| formula | space group | system | functional | remark | result | lab value |
|---|---|---|---|---|---|---|
| SiGe5N8 | Pm | +1.5% equibiaxial strain in (010) | PET-OMat-S (machine-learned potential) | - | strain energy 6.938 meV per atom; average in-plane stress (tensile positive) 5.896 GPa | - |
| In5LiSe8 | F-43m | - | DFT (r2SCAN) | - | volumetric mass density 5.513 g/cm3; ⟨d_NN⟩ 2.626 Å; a 11.35 Å; average Li-site bond length (4 nearest neighbors) 2.550 Å | - |
| Zn3Mn | P4/mmm | +1.6% equibiaxial strain in (001), other strain components zero | DFT (LDA) | - | DOS within ~0.4 eV of E_F 0.473 states/eV per atom; maximum spin magnetic moment on a single atom 2.715 Bohr magnetons | unstrained Zn3Mn (α): ordered moment = 2.5 μB (for Mn, neutron diffraction) |
| triphylite (lithium iron(II) phosphate) | - | +1.6% equibiaxial strain in (100) | PET-OMat-S (machine-learned potential) | not the ground state | strain energy 2.536 meV per atom; average in-plane stress (tensile positive) 2.297 GPa | - |
| RuZrSi2 | Pmc2_1 | - | PET-MAD-S 1.6 (machine-learned potential) | - | bulk elastic modulus 147 GPa | - |
| LaOBiS2 | - | atomically thin sheet | DFT-PBE | - | theoretical smallest direct gap 0.932 eV | - |
| CaH2O2 | - | atomically thin sheet, -1.5% in-plane biaxial strain | DFT (r2SCAN) | - | minimum optical phonon frequency ω_min at the Γ point (imaginary modes negative) 251.1 cm-1 | - |
| dibismuth tritelluride | R-3m | +1.6% equibiaxial strain in (0001), other strain components zero | DFT (LDA) | - | strain energy 5.225 meV per atom; average in-plane stress (tensile positive) 1.518 GPa | - |
| GeSi3C3Sn | P3m1 | - | DFT-PBE | - | a 3.382 Å; lattice parameter c 11.53 Å; volumetric mass density 4.530 g/cm3; ⟨d_NN⟩ 2.003 Å | - |
| silicon diphosphate | P6_3/m | +3% equibiaxial strain in (0001) | SevenNet-0 (machine-learned potential) | - | volume per atom 13 Å3/atom | unstrained SiP2O7 (P21/c): volume = 11.01 Å³/atom (diffraction) |
| TiSi3O8 | P3m1 | - | DFT-PBE | doubtful | electron effective mass m* 4.53 m_0 | - |
| Ti4C3N | R-3m | +1.5% equibiaxial strain in (0001), other strain components zero | rSCAN | - | DOS within ~0.2 eV of E_F 0.193 states/eV per atom | - |
| GaAuLi2 | F-43m | at p = 10 GPa | DFT (r2SCAN) | - | volume per atom 13 Å3/atom | GaAuLi2 (F-43m) at ambient pressure: volume = 14.81 Å³/atom (diffraction) |
| CsRb2Co2F9 | P63/mmc | - | PBE+U | - | a 6.272 Å; lattice parameter c 14.62 Å | - |
| HfGeO4 | Pc | - | DFT-PBEsol | - | electron effective mass m* 0.55 m_0 | - |
| WC-type molybdenum mononitride | P-6m2 | - | rSCAN | - | volume per atom 10 Å3/atom | MoN (P63mc): volume = 10.01 Å³/atom (diffraction) |
| CsMgF3 | Pm-3m | +3% uniaxial strain along [111] | PBE+D3(BJ) | - | directionally averaged hole effective mass (harmonic mean) 1.352 m_0; strain energy 4.379 meV per atom; axial stress under uniaxial loading (tensile positive) 3.461 GPa | - |
| cobalt(II) metaphosphate | C2/c | - | DFT-PBE | - | volume per atom 12 Å3/atom | - |
| Hf3ZrO8 | I-42d | - | WC | doubtful: it includes the strain energy of another functional's geometry | heat of formation -3.5 eV atom⁻¹ | - |
| CuAgBr2 | R3m | -3% uniaxial strain along [0001], other dimensions held | DFT-PBEsol | - | ⟨d_NN⟩ 2.459 Å; shortest Cu–X distance (X in the first shell) 2.411 Å; longest center-to-vertex distance in the Cu coordination polyhedron 2.432 Å | - |
| CaWO4 | I41/a | -2% biaxial strain in the (001) plane | DFT-PBE | - | theoretical smallest direct gap 4.143 eV | - |
| ScGaO3 | P63/mmc | -2.4% biaxial strain in the (11-20) plane | hybrid DFT (HSE06) | - | theoretical smallest direct gap 5.070 eV | - |
| Sn2ZrAg2Sr | R3m | +1.6% equibiaxial strain in (0001) | AM05 | - | DOS within ~0.2 eV of E_F 0.192 states/eV per atom; strain energy 4.934 meV per atom; average in-plane stress (tensile positive) 1.875 GPa | - |
| Al2NP | P-6m2 | - | PBE+D3(BJ) | doubtful: the cell is unstable against strain in DFT | stiffness matrix element C11 156.8 GPa; stiffness matrix element C12 238.8 GPa; stiffness matrix element C13 32.30 GPa; stiffness matrix element C33 61.61 GPa; stiffness matrix element C44 11.77 GPa | - |